DFT results

1. HgO in I4/mmm: LDA mean atomic volume 13.8 Å3/atom; vs experiment: HgO (Imm2): volume = 16.13 Å³/atom (diffraction)